Formula, Symmetry, Method, Remark, Average volume per atom [Å3/atom], experiment
BaRu2BP, I4mm, DFT-PBEsol, -, 18.2, -
Ti2GaC, R3m, PET-OMAD-S (machine-learned potential), -, 13.4, -
Ba2TaN3, "C2/c, monoclinic", DFT-PBEsol, -, 19.7, -
MgCdSSe, "P4/mmm, tetragonal", PET-OMAD-S (machine-learned potential), -, 20.2, -
zinc-blende AlP, F-43m, DFT-HSE06, -, 20.5, -
YScCu2O2Te2, P4mm, DFT-PBEsol, -, 17.2, -
Co2PtNi3, "Amm2, orthorhombic", PET-OMat-S (machine-learned potential), -, 11.8, -
Sc6GeS5, "C2/m, monoclinic", DFT-HSE06, -, 18.1, -
LiGaSe2, I-42d, DFT-PBEsol, -, 23.3, LiGaSe2 (Pna21): volume = 22.98 Å³/atom (diffraction)
V6AlSn, Pm-3, SevenNet-l3i5 (machine-learned potential), -, 14.7, -
Cd2HgZnTe4, Amm2, DFT-HSE06, -, 33.7, -
Ti3MoCo2, "P4/mmm, tetragonal", DFT-r2SCAN, -, 13.8, -
Sr6NiPt, "P312, trigonal", DFT-r2SCAN, -, 41.8, -
Ba4Pt8As3P, "C222, orthorhombic", r2SCAN+D3(BJ), -, 27.0, -
Ba2LaAg6, "P6/mmm, hexagonal", MACE-MPA-0 (machine-learned potential), -, 28.6, -
Pd8Ag, "I4/mmm, tetragonal", EAM (force field), -, 14.9, -
Au5Cu2Ni2, "Imm2, orthorhombic", SevenNet-0 (machine-learned potential), -, 15.2, -
TiCoAl, "P6_3/mmc, hexagonal", EAM (force field), doubtful: it relaxed to a cell whose proportions differ from the given one's by over 8%, 15.3, -
AlNbCN, "P3m1, trigonal", DFT-PBEsol, -, 12.4, -
Ag6Cu, "Immm, orthorhombic", DFT-r2SCAN, -, 16.5, -
Hf6ReW2Pt3, "Cmmm, orthorhombic", DFT-HSE06, -, 18.0, -
CuNiCo6Al4, "I4/mmm, tetragonal", DFT-r2SCAN, "doubtful: the cells may be in different spin or electronic states, so their differences needn't come from the stated change", 11.3, -
Ba2NiPtO6, "P3m1, trigonal", DFT-r2SCAN, doubtful, 14.3, -
Cd2Zn3Se2Te3, Cm, DFT-PBEsol, -, 28.0, -